Computed values

* Mn7Pd [Im-3m]: v2-sregTM electronic density of states near the Fermi level (within about 0.2 eV) 1.133 states/eV per atom, DOS spin polarization near EF -66.58 %, maximum atom-resolved spin moment 3.687 μ_B
* Ga2In5P5As2 [R3m, #160]: DFT (r2SCAN) lowest zone-center optical phonon frequency (negative if imaginary) 31.01 1/cm
* ReNCl4 [I4, #79], at 2 GPa: r2SCAN+rVV10 unit cell dimension a 7.910 Å, lattice parameter c 3.956 Å, theoretical density 4.589 g/cc, average distance from each atom to its closest neighbor 2.079 Å, distance from rhenium to the closest atom in its first coordination shell 1.668 Å, longest center-to-vertex distance in the Re coordination polyhedron 1.668 Å; vs experimental value: ReNCl4 (I4) at ambient pressure: a = 8.267, c = 4.051 Å (crystal structure determination)
* Rb4Li2BiSb [Amm2]: HSE12 mean atomic volume 40.5 Å³ per atom
* 4Hb-TaS2, (0001) in-plane biaxial strain of +1%: rVV10 lowest zone-center optical phonon frequency (negative if imaginary) 18.85 1/cm
* La2CaTe3 [P-3m1, #164]: DFT (r2SCAN) enthalpy of formation -1.85 eV per atom
* Sr2TaNbO7 [Cm], -4.5% biaxial strain in the (001) plane: DFT (r2SCAN) calculated minimum direct energy gap 4.830 eV
* Ga2BaB2O7 [R32, #155]: DFT (PBEsol) lowest zone-center optical phonon frequency (negative if imaginary) -72.09 1/cm, mean high-frequency relative permittivity 2.731, isotropically averaged refractive index n(λ → ∞) 1.653, refractive index difference ne − no -0.043
* KBrF2 [R-3m, #166]: revTPSS calculated minimum direct energy gap 3.172 eV
* IrSb3 [Im-3], -0.8% biaxial strain in the (111) plane: SOGGA calculated minimum direct energy gap 0.287 eV
* Lu2TeH4 [R-3m, #166]: DFT (PBEsol) mh* (harmonic average over directions) 0.084 m_0, VRH shear modulus G 64.74 GPa, aggregate Young's modulus Y (VRH) 155.3 GPa, elastic stiffness c11 186.0 GPa, elastic stiffness c12 41.82 GPa
* Ga2CuTa [P4/mmm, #123]: r2SCAN-L mean atomic volume 14.7 Å³ per atom